Simulation summary

* trigonal Ag2 Ba1 La1 Sn2 (P-3m1): DFT-r2SCAN free-carrier plasma energy averaged over all directions 2.607 eV, ħω_p,ab 2.922 eV, Drude plasma frequency for light polarized along c 1.819 eV, directionally averaged resistivity–mean free path product 34.64 10⁻¹⁶ Ω m², ρλ perpendicular to the c-axis 28.53 10⁻¹⁶ Ω m², ρ × λ parallel to the c axis 60.54 10⁻¹⁶ Ω m²
* orthorhombic ordered Ge0.3Si0.7 (Imm2), uniaxial [010] strain of +1%, laterally clamped: DFT-PBEsol (remark: without LO-TO splitting) ω_max(Γ) 489 cm⁻¹ [expt.: Ge0.3Si0.7 (alloy, Fd-3m): highest zone-centre phonon = 499 cm⁻¹ (film, Raman)]
* tetragonal Al4 P5 Sc1 (I-4): DFT-PBEsol average electronic part of the relative permittivity 8.870, orientationally averaged refractive index in the long-wavelength limit 2.978
* monoclinic Pb3 S2 Se4 Sn3 (C2): PET-OMAD-S (machine-learned potential) compression modulus 51 GPa
* LaZnSi (P-6m2), +1% biaxial strain in the (0001) plane: DFT (LDA) minimum optical phonon frequency ω_min at the Γ point (imaginary modes negative) 109.9 cm⁻¹
* Hf2LiIn (P4/mmm): DFT-PBEsol DOS within ~0.2 eV of E_F 0.457 states/eV per atom, average v_F 3.191 10⁵ m/s, VRH shear modulus G 38.32 GPa, Hill-averaged Young's modulus 100.9 GPa, single-crystal elastic constant C11 116.4 GPa, single-crystal elastic constant C12 70.48 GPa
* rhombohedral Cs (R-3m): DFT-PBEsol calculated band gap E_g 0.00 eV [expt.: Cs (bcc, Im-3m): band gap = 0 eV (a metal, no gap)]
* TiTeSe2S2 (P-1), +3.6% biaxial strain in the (100) plane: rVV10 minimum optical phonon frequency ω_min at the Γ point (imaginary modes negative) -114.8 cm⁻¹
* trigonal Mg3 S1 Te2 (P-3m1), under biaxial strain of -1% in the (10-10) plane: DFT-PBEsol calculated minimum vertical band gap 1.170 eV
* rhombohedral Cd1 S2 Te3 Zn4 (R3m): DFT-PBEsol single-crystal elastic constant C13 34.26 GPa, single-crystal elastic constant C33 102.7 GPa, single-crystal elastic constant C44 19.83 GPa, isotropic Poisson ratio (VRH) 0.315, aggregate compressional wave velocity V_P 4.030 km/s, S-wave velocity of the polycrystalline material 2.093 km/s
* tetragonal Hf2 In1 Pd1 (P4/mmm), at the lattice parameters of Hf2CuIn: PBEsol+DMFT largest paramagnetic-state d-shell local moment at long times 0.020 μ_B, largest instantaneous d-electron local moment 0.822 μ_B, quasiparticle mass renormalisation 1.005
* 2H delafossite CuAlO2: HSEsol (remark: without LO-TO splitting) ω_max(Γ) 887 cm⁻¹ [expt.: CuAlO2 (delafossite 3R, R-3m): highest zone-centre phonon = 773 cm⁻¹ (powder, 300 K, Raman spectroscopy)]
* beta-BeO, -1% axial strain in the [110] direction: PET-MAD-S 1.6 (machine-learned potential) minimum optical phonon frequency ω_min at the Γ point (imaginary modes negative) 176.8 cm⁻¹
* A15 V3Ga (Pm-3n): DFT-r2SCAN DOS within ~0.2 eV of E_F 1.712 states/eV per atom
* Sc2GaAlN4 (P2/m), +1% uniaxial strain along [100]: PET-OMat-S (machine-learned potential) elastic strain energy 0.886 meV/atom, stress along the uniaxial loading direction (positive for tension) 2.713 GPa
* rhombohedral Hf1 S2 (R-3m): rVV10 ΔE vs. 1T structure 8.78 meV/atom
* InScO3 (Imma): DFT-PBEsol compression modulus 165 GPa
* tetragonal Al1 Cs1 Te2 (I4/mcm): G0W0+BSE n(589 nm) with excitonic effects 2.468
* monoclinic F1 K1 O4 S1 Zn1 (C2/c): DFT-HSE06 (remark: without LO-TO splitting) ω_max(Γ) 1176 cm⁻¹
* cubic Cu1 Ga1 La1 Sr1 (F-43m): MS2 average volume per atom 26.0 Å³/atom
* trigonal As2 Ca2 Sr1 (P-3m1), biaxially strained by +2.4% in the (0001) plane, cell otherwise fixed: DFT-PBEsol static dielectric constant ε_0 15.9
* monoclinic Cd2 Hg1 S1 Te2 (C2): DFT-HSE06 conduction-band effective mass 0.25 m_0
* tetragonal P1 Pd1 Sr1 (I4_1md), -0.5% axial strain in the [100] direction: DFT-r2SCAN (remark: without LO-TO splitting) ω_max(Γ) 306 cm⁻¹
* monoclinic Ba1 Pb4 Sr1 Te6 (C2/m): PET-OMat-S (machine-learned potential) average volume per atom 37.4 Å³/atom
* SnZrI6 (R-3): CAM-B3LYP ω_max(Γ) of the simulation cell 159.3 cm⁻¹
* trigonal Ag2 Cu1 Pt3 (P-3m1): DFT (LDA) average volume per atom 14.5 Å³/atom
* tetragonal K2 Na2 O1 Se1 (P4mm): TM average volume per atom 22.1 Å³/atom
* Hf3Ni (P4/mmm): OFR2 average volume per atom 18.3 Å³/atom
* rhombohedral ordered CdS0.2Se0.8 (R3m): DFT-r2SCAN average volume per atom 28.1 Å³/atom
* tetragonal Ga1 O2 P1 S1 (P4mm): r2SCAN+D3(BJ) conduction-band effective mass 0.23 m_0
* rhombohedral Au1 C1 N1 (R3m): TASK calculated band gap E_g 4.55 eV
* orthorhombic Al2 B4 N3 P3 (C222), +3% axial strain in the [100] direction: WC calculated band gap E_g 0.29 eV